DFT results

Task: estimate the PBE result for SrIr2 (Fd-3m) (-2.4% uniaxial strain along [111]).
Answer: volume 19.2 Å³ per atom

Q: What does r²SCAN+rVV10 give for 1T-titanium(IV) telluride?
A: The volume is 27.4 Å³ per atom.
Experiment gives it a volume of 26.76 Å³/atom (diffraction).

Q: What does MACE-MPA-0 (machine-learned potential) give for orthorhombic Sr2LaNbO6 (Amm2)?
A: The volume is 18.4 Å³ per atom.

Q: What does PET-OMat-S (machine-learned potential) give for Zr2MoHfSi4 (Pm)?
A: The volume is 16.6 Å³ per atom.

Q: What does PBEsol give for Cd2HgF6 (P-3m1) (-3% biaxial strain in the (0001) plane)?
A: The volume is 13.2 Å³ per atom.

Q: What does GFN1-xTB (tight binding) give for monoclinic Ga5AlN6 (Cm) (-1.2% [010] uniaxial strain)?
A: The volume is 12.8 Å³ per atom.

Task: estimate the PBEsol result for β-lutetium disilicate (+2.4% [100] uniaxial strain).
Answer: volume 12.7 Å³ per atom
In experiments on unstrained Lu2Si2O7 (C2/m), the volume is 12.51 Å³/atom (293 K, diffraction).

Q: What does PBE give for cubic Ti6Fe7Ga8Al8 (Fm-3m)?
A: The volume is 14.5 Å³ per atom.

Q: What does PBEsol give for BaCaSn2O6 (P4/mmm)?
A: The volume is 13.5 Å³ per atom.

Task: estimate the rigid-ion Morse (force field) result for petedunnite (CaZnSi2O6) (C2/c).
Answer: volume 11.1 Å³ per atom
In the lab, it shows a volume of 11.10 Å³/atom (298 K, diffraction).

Task: estimate the PET-OMAD-S (machine-learned potential) result for monoclinic PtNi3GeSi3 (Pm) (+1% [100] uniaxial strain).
Answer: volume 13.0 Å³ per atom

Task: estimate the SevenNet-l3i5 (machine-learned potential) result for cubic Rb2HgCrF6 (Fm-3m).
Answer: volume 18.6 Å³ per atom

Task: estimate the PET-OMAD-S (machine-learned potential) result for anhydrite (CaSO4) (Cmcm) (-0.5% biaxial strain in the (100) plane).
Answer: volume 12.5 Å³ per atom
In the lab, unstrained CaSO4 (Cmcm) shows a volume of 12.71 Å³/atom (diffraction).

Q: What does LDA give for HfFe6Ga6 (Immm) (+3% biaxial strain in the (001) plane)?
A: The volume is 13.2 Å³ per atom.

Q: What does PBE give for orthorhombic W2IrNi (Pmmm)?
A: The volume is 14.4 Å³ per atom.

Q: What does MACE-MPA-0 (machine-learned potential) give for hexagonal In2GaAlO6 (P-6m2)?
A: The volume is 11.6 Å³ per atom.

Task: estimate the r2SCAN result for rhombohedral Cd2Mg3S3Se2 (R3m).
Answer: volume 25.1 Å³ per atom

Q: What does PET-OMAD-S (machine-learned potential) give for orthorhombic Li3AsO4 (trilithium arsenate) (Pmn21)?
A: The volume is 10.6 Å³ per atom.

Q: What does PET-MAD-S 1.6 (machine-learned potential) give for orthorhombic GeBi2Se2Te2 (Imm2) (at p = 2 GPa)?
A: The volume is 30.2 Å³ per atom.

Q: What does PBE give for trigonal Zr2InS3 (P-3m1) (at p = 0.5 GPa)?
A: The volume is 21.8 Å³ per atom.

Q: What does PBE+U give for monoclinic PbMn3SnO9 (Cc)?
A: The volume is 13.7 Å³ per atom.

Q: What does PBE+D3 give for cubic LiBaCl3 (Pm-3m)?
A: The volume is 23.1 Å³ per atom.

Task: estimate the PBE result for orthorhombic AgAl (Pmmn) ((010) plane strained biaxially by +2.4%).
Answer: volume 17.1 Å³ per atom
Experiment gives unstrained AgAl (R-3m) a volume of 17.18 Å³/atom (diffraction).

Q: What does r2SCAN give for rhombohedral GeSnN2 (R-3m) (at p = 7.5 GPa)?
A: The volume is 12.4 Å³ per atom.

Task: estimate the PBE result for MgIn2Se4 (Fd-3m).
Answer: volume 26.7 Å³ per atom

Task: estimate the SevenNet-0 (machine-learned potential) result for hexagonal Ti3Pb (P63/mmc) ((0001) plane strained biaxially by +3.6%).
Answer: volume 19.4 Å³ per atom

Task: estimate the PBEsol result for orthorhombic KRbAu2O4 (Amm2).
Answer: volume 20.6 Å³ per atom

Task: estimate the PBEsol result for cubic Li3Ga (Fm-3m).
Answer: volume 15.5 Å³ per atom

Q: What does LAK give for Cu4SbAs (P4mm)?
A: The volume is 16.0 Å³ per atom.

Q: What does LDA give for monoclinic InGaAl2P4 (Pm) (Pm site ordering, fraction of unlike pairs = 62%)?
A: The volume is 21.1 Å³ per atom.

Task: estimate the PBE result for tetragonal CoMoSi2 (P4/mmm).
Answer: volume 12.6 Å³ per atom

Task: estimate the PBE+U result for zinc-blende ZnSe (F-43m).
Answer: volume 23.2 Å³ per atom
As measured, it has a volume of 22.55 Å³/atom (diffraction).